Within DFT (r2SCAN), KGa3O5 in P212121 is found to have a formation energy of -2.05 eV per atom. Within DFT (r2SCAN), Ce2ZnZr5N10 in Cm is found to have a formation energy of -1.60 eV per atom. NaTeOF5 in P1 was studied in DFT (r2SCAN), where its formation energy equals -2.19 eV per atom. Within r2SCAN+rVV10, Ga3AlSe6 in P2/m is found to have a formation energy of -0.65 eV per atom. monoclinic MoGa8In8Ag15Te16Se16 in #3 was studied in r2SCAN+rVV10, where its formation energy equals -0.36 eV per atom. Within DFT (r2SCAN), tetragonal RuSc2BaGe in #129 is found to have a formation energy of -0.74 eV per atom. rhombohedral GeB31CN31 in #160 was studied in DFT (r2SCAN), where its formation energy equals -1.20 eV per atom. Within r2SCAN+U, tetragonal TiZrO4 in #88 is found to have a formation energy of -3.55 eV per atom. Experimentally, TiZrO4 (alloy, Pbcn) has a formation enthalpy of -2024 kJ/mol, or -3.497 eV/atom (298 K, oxide-melt solution calorimetry). Within DFT (r2SCAN), orthorhombic Cd2Cu6Sc2Ba3O5 in #25 is found to have a formation energy of -1.71 eV per atom. B15PN16 in C2 was studied in HSE06+D3, where its formation energy equals -1.25 eV per atom. Rb9Sc8O16 in Pmm2 was studied in r2SCAN+rVV10, where its formation energy equals -2.85 eV per atom. Within r2SCAN+rVV10, tetragonal PuCuOS in #129 is found to have a formation energy of -2.05 eV per atom.